First-principles data

1. Ni4Cu5Sn3 [P3m1]: DFT (LDA) cell volume per atom 12.7 Å³ per atom
2. NbMo3S3Se2Te3 [Pm], +2.25% uniaxial strain along [100]: PBE+D3(BJ) cell volume per atom 20.9 Å³ per atom
3. ordered In0.5Ga0.5P [P3m1]: GFN1-xTB (tight binding) cell volume per atom 24.2 Å³ per atom
4. BiSb3Te6 [R3m], +1.5% equibiaxial strain in (0001), other strain components zero: PBE+D3(BJ) mean nearest-neighbour (NN) spacing 3.069 angstrom, minimum distance from Bi to its nearest neighbors 3.077 angstrom, maximum distance from Bi to its first-shell neighbors 3.252 angstrom
5. Pd5NiTe6 [P-3m1], -2.25% uniaxial strain along [0001]: DFT-PBE average Poisson strain 0.731 %
6. SbAsSeTe2, isolated sheet: DFT-HSE06 computed energy band gap 1.00 eV
7. cubic SrF2 [Fm-3m], +2% biaxial strain in the (110) plane: PET-OMat-S (machine-learned potential) cell volume per atom 17.2 Å³ per atom; vs observed: unstrained SrF2 (Fm-3m): volume = 16.26 Å³/atom (diffraction)
8. EuMnCoAs2 [I-4m2], -2.4% uniaxial strain along [110]: SevenNet-0 (machine-learned potential) cell volume per atom 17.8 Å³ per atom
9. CoNi2Al3 [P4/mmm], biaxial ε∥ = -1%, (001) plane: DFT (LDA) cell volume per atom 11.2 Å³ per atom
10. Ga4B2N3Sb3 [Cm]: DFT-PBEsol ΔHf 0.03 eV atom⁻¹
11. WSnTe4 [P3m1], 1.5 GPa: rev-vdW-DF2 lattice parameter along the a axis 3.689 angstrom, lattice constant c 13.90 angstrom, crystallographic density Dx 8.241 g/cc, mean nearest-neighbour (NN) spacing 2.880 angstrom, minimum distance from Sn to its nearest neighbors 2.994 angstrom, maximum distance from Sn to its first-shell neighbors 3.002 angstrom
12. ordered Hf0.5Zr0.5O2 [Pmmn], biaxial ε∥ = +0.8%, (001) plane: DFT-PBE energy relative to the unstrained structure 2.227 meV/atom, mean in-plane stress (negative in compression) 4.270 GPa